## LiInCl₄, isolated sheet
PBE results
IP: 8.0 eV

## In₂GaP₃ (P3m1, #156), biaxially strained by -1% in the (0001) plane
PBEsol+D3 results
computed band gap: 0.4 eV

## ordered K₀.₇₅Na₀.₂₅CuMoN₂ (I4̄m2, #119), P = 1.5 GPa
PBE results
unit-cell edge length a: 7.271 Å
cell parameter along the c axis: 12.21 Å
calculated density: 4.582 g/cc
⟨dNN⟩: 2.150 Å
shortest N–X distance (X in the first shell): 1.962 Å
maximum first-shell bond length around nitrogen: 2.149 Å

## rhombohedral graphite (C)
LDA results
volume: 8 Å^3/atom
measured: volume 8.74 Å³/atom (diffraction)

## LaFeAl₂O₆ (R32, #155), in the unit cell of LaLuAl₂O₆
r2SCAN results
direction-averaged hole mass mh (harmonic mean): 0.896 m_0
largest local spin magnetic moment μ_spin: 4.060 μB

## Sn₃Ge₈C (Pm, #6)
revTPSS results
volume: 24 Å^3/atom

## VMnB₈ (P2/m, #10)
PET-OMat-S (machine-learned potential) results
volume: 7 Å^3/atom

## YMnGa (P4/nmm)
PBEsol results
net spin moment: 0.8 μB/atom

## TiCoBi (F4̄3m, #216)
WC results
remark: without LO-TO splitting
highest optical phonon frequency at Γ: 229 cm⁻¹

## TaNbSb2O10 (Pm), +2.4% biaxial strain in the (001) plane
HSE06@PBE results
computed lowest direct band-gap energy E_dir: 2.717 eV

## PdCd (P6̄m2, #187), in the unit cell of AgCd
CHGNet 0.3.0 (machine-learned potential) results
K0: 51 GPa

## HfTa₂NbC₄ (P2/m, #10)
r2SCAN results
ΔHf: -0.9 eV atom⁻¹

## Pb3BrI5 (P3m1)
r2SCAN+rVV10 results
computed lowest direct band-gap energy E_dir: 2.512 eV

## trigonal Se, under uniaxial strain of -3% in the [11̄00] direction
PBE+D3(BJ) results
volume: 24 Å^3/atom
measured: unstrained Se (P3121): volume 26.10 Å³/atom (diffraction)

## Hf₂ZrTaO₈ (Amm2, #38), under uniaxial strain of -3% in the [010] direction
PBEsol results
remark: doubtful: the average over energy may be far from the value at the Fermi level itself, and can even change the other way
density of states within about 0.4 eV of the Fermi energy: 0.323 states/eV per atom

## Sc₂InYN₄ (Cmmm, #65)
PBE results
Hill-averaged shear modulus GH: 110.0 GPa
Hill Young's modulus EH: 273.1 GPa

## Hf₂Ag (I4/mmm, #139), biaxially strained by -1.5% in the (001) plane
PBEsol results
unit-cell edge length a: 3.130 Å
cell parameter along the c axis: 12.06 Å
calculated density: 13.06 g/cc
⟨dNN⟩: 2.976 Å
shortest Ag–X distance (X in the first shell): 2.976 Å
maximum first-shell bond length around silver: 3.130 Å

## trigonal Ge₂Sb₂Te₅, biaxially strained by -2.4% in the (0001) plane
rVV10 results
remark: without LO-TO splitting
highest optical phonon frequency at Γ: 166 cm⁻¹
measured: unstrained Ge2Sb2Te5 (alloy, P-3m1): highest zone-centre phonon 173.4 cm⁻¹ (Raman scattering at 633 nm)

## TiRu (Pm-3m), on the lattice of TiCo
PET-OMat-S (machine-learned potential) results
remark: without LO-TO splitting
highest optical phonon frequency at Γ: 272 cm⁻¹

## ordered Sn₀.₅Ge₀.₅Se₀.₅Te₀.₅ (R3m, #160), under uniaxial strain of +2% in the [0001] direction
MACE-MPA-0 (machine-learned potential) results
remark: without LO-TO splitting
highest optical phonon frequency at Γ: 172 cm⁻¹

## GeSb₂S₄ (R3m, #160)
r2SCAN results
computed band gap: 0.2 eV

## BiAsN2F2 (C2/c), +1.5% shear strain between [001] and [010]
PBE+D3(BJ) results
⟨dNN⟩: 1.833 Å
shortest As–X distance (X in the first shell): 1.730 Å
maximum first-shell bond length around arsenic: 1.802 Å

## SrGa2Se4 (Cccm)
r2SCAN results
volume: 27 Å^3/atom

## Mn3Fe5 (Cmm2), at 3 GPa
PBEsol results
maximum first-shell bond length around iron: 2.422 Å
(V − V0)/V0: -1.262 %

## TiMo (R-3m), at 1.5 GPa
AM05 results
density of states within about 0.2 eV of the Fermi energy: 1.249 states/eV per atom
average Fermi velocity: 4.298 10⁵ m/s

## TaVS₅ (Pm, #6), P = 3 GPa
PBEsol results
volume: 19 Å^3/atom

## InAuS (Cmme, #67)
SevenNet-0 (machine-learned potential) results
remark: without LO-TO splitting
highest optical phonon frequency at Γ: 335 cm⁻¹

## YAgGe (P6̄2m, #189), [112̄0] axis strained by -3%, remaining dimensions unchanged
r2SCAN results
remark: doubtful: the k-mesh, or the interpolation on it, may be too coarse
density of states within about 0.2 eV of the Fermi energy: 0.105 states/eV per atom

## WC-type VN (P-6m2), at 9 GPa
LDA results
computed band gap: 0.0 eV
measured: VN (NaCl type, Fm-3m) at ambient pressure: band gap 0 eV (a metal, no gap)

## AuCu₅I₆ (P3m1, #156), biaxially strained by +2% in the (112̄0) plane
PBEsol results
mean in-plane stress (negative in compression): 1.340 GPa

## NbMoCo₄ (F4̄3m, #216), under uniaxial strain of +1% in the [111] direction
PBEsol results
unit-cell edge length a: 6.591 Å
calculated density: 9.851 g/cc
⟨dNN⟩: 2.451 Å
shortest Nb–X distance (X in the first shell): 2.719 Å
maximum first-shell bond length around niobium: 2.855 Å
strain averaged over the two transverse directions: -0.278 %

## NbWO₄ (Cmmm, #65), under uniaxial strain of +1.5% in the [001] direction
PBE results
maximum first-shell bond length around tungsten: 2.058 Å
strain averaged over the two transverse directions: -0.390 %